Formula, Space group, System, Method, Remark, Result, measured
intermetallic SrMg6In6, "C2/m, no. 12", "neutral V_Mg (site 3 of 3), 26-atom cell, from the pure elements", TM, doubtful: it includes the strain energy of another functional's geometry, formation energy 0.87 eV, -
CaB2SnO6, "R-3, no. 148", -, evGW0@r2SCAN, -, calculated widest gap near the Fermi level 7.070 eV; calculated gap between filled and empty levels 7.070 eV, -
(001) iron disilicide surface, "P4/mmm, no. 123", 10.2 Å film, GGA-PBEsol, -, density of states within about 0.2 eV of the Fermi level 0.515 states/eV per atom, -
lanthanum manganese rhodium germanide (La2MnRh4Ge3), "P-4m2, no. 115", "neutral Mn_La, 30-atom cell, from the pure elements", HSE, not the ground state; doubtful: it includes the strain energy of another functional's geometry, formation energy 2.62 eV, -
barium scandium niobium oxide (Ba4ScNb3O12), "Im-3m, no. 229", "neutral O_i, 40-atom cell", GGA-PBEsol, -, density of states within about 0.4 eV of the Fermi level 0.170 states/eV per atom, -
bismuth indate, "R3c, no. 161", -, HSE, -, calculated band gap 4.38 eV, -
rubidium cobalt fluoride (Rb2CoF4), "I4/mmm, no. 139", "(001) facet, 13.7 Å film", GGA-PBEsol, -, net magnetic moment 0.43 μB per atom, -
(101) intermetallic NiBi4 surface, "P4/nbm, no. 125", 9.0 Å film, GGA-PBEsol, doubtful, density of states within about 0.2 eV of the Fermi level 0.500 states/eV per atom, -
MgAl2GeO6, C2/c, -, MACE-MPA-0 (machine-learned potential), -, lowest optical phonon at the zone centre (negative if imaginary) 69.22 cm⁻¹, -
barium platinum arsenide (BaPt2As2), "I4/mmm, no. 139", "(100) facet, 6.7 Å film", r2SCAN+SOC, doubtful: it includes the strain energy of another functional's geometry, surface energy 0.85 J/m², -
gamma-molybdenum monocarbide, "P-6m2, no. 187", "Ca_Mo, 1 in 18", rVV10, -, density of states within about 0.4 eV of the Fermi level 0.382 states/eV per atom, -
SbVO4, Cmc21, -, r²SCAN, -, calculated band gap 1.74 eV, -
double perovskite Ba2NiOsO6, -, "Rb_Ba, 1 in 8", r²SCAN, -, substitution energy 3.70 eV, -
intermetallic Pd12AuBi3, "P4/mmm, no. 123", "Zn_Pd (site 2 of 5), 1 in 24", GGA-PBEsol, -, density of states within about 0.4 eV of the Fermi level 0.574 states/eV per atom, -
Ba4SbTe2Cl, "I4/mmm, no. 139", -, GGA-PBEsol, -, elastic Debye temperature 176.7 K, -
TaPd6Te, P4/mmm, "neutral Pd-on-Te antisite, 32-atom cell", optB88-vdW, -, density of states within about 0.4 eV of the Fermi level 0.516 states/eV per atom, -
europium aluminum germanide (EuAl2Ge2), "P-3m1, no. 164", "(11-20) facet, 8.4 Å film", GGA-PBEsol, -, work function 3.59 eV, -
zinc metagermanate, "Pnma, no. 62", "In_Ge, 1 in 8", r²SCAN, -, substitution energy 2.42 eV, -
HCoO2, R-3m, -, r²SCAN, -, lattice constant a 2.848 Å; lattice constant c 12.92 Å, "a = 2.851, c = 13.15 Å (3-layer polytype)"
rock salt zinc monoxide, -, "Zr_Zn, 1 in 27", LDA, -, calculated widest gap near the Fermi level 0.782 eV; calculated gap between filled and empty levels 0.000 eV, undoped ZnO (phase not stated): band gap 3.2 eV (probably optical gap)
In3AlP3As, Pmm2, "neutral As vacancy, 32-atom cell", LDA, doubtful, net spin moment of the cell 0.197 μB; largest spin moment on one atom 0.032 μB, -
Rb2In2As2O, "C2/m, no. 12", -, HSE, -, calculated smallest direct gap 1.552 eV, -
Mg3SnSTe2Se, "Cm, no. 8", -, r²SCAN, -, hole mass (harmonic mean over directions) 0.410 m_e; median energy of the optical transitions 4.104 eV; energy of mixing from Mg3SnSSe3 and Mg3SnSTe3 in the Cm structure 16.40 meV/atom, -
hafnium molybdenum silicide (Hf2Mo3Si), "P63/mmc, no. 194", -, r²SCAN, -, lattice constant a 5.260 Å; lattice constant c 8.596 Å, -